First-principles data

Within r²SCAN+rVV10, (Ca, Hf) co-doped layered hexagonal Al₀.₇₅Sc₀.₂₅N with 8.33% Ca and 8.33% Hf on the cation sites, layers held flat (stress-free, Al₂₈Sc₁₂Hf₄Ca₄N₄₈ SQS supercell, one configuration) (remark: not checked against measurements) is found to have a unit-cell dimension a of 3.490 Å and a lattice constant c of 4.367 Å.

Within r²SCAN+rVV10, rock salt Al0.67Sc0.33N with As on 8.33% of the anion sites (stress-free, Al₃₂Sc₁₆N₄₄As₄ SQS supercell, one configuration) (remark: not checked against measurements) is found to have a unit-cell dimension a of 4.351 Å.

Within DFT (r2SCAN), CaAg2 (Imma) is found to have a length of lattice vector a of 4.6842 Å, a b of 7.2699 Å and a lattice parameter c of 8.1183 Å. Experimentally, CaAg2 (Imma) has a = 4.68, b = 7.26, c = 8.14 Å (diffraction, on the paper's own axes).

Within DFT (r2SCAN), layered hexagonal (held flat) AlN with Ca on 8.33% of the cation sites and Hf on 8.33% of the cation sites (clamped to the wurtzite phase's (0001) plane at -1% biaxial strain, one quasi-random Al40Ca4Hf4N48 cell) (remark: not checked against measurements) is found to have a unit-cell dimension a of 3.175 Å and a lattice constant c of 4.633 Å.

Within DFT-LDA, zinc blende Al0.75Sc0.25N with Mg on 8.33% of the cation sites and Hf on 8.33% of the cation sites (stress-free, one quasi-random Al28Sc12Hf4Mg4N48 cell) (remark: not checked against measurements) is found to have a unit-cell dimension a of 4.529 Å.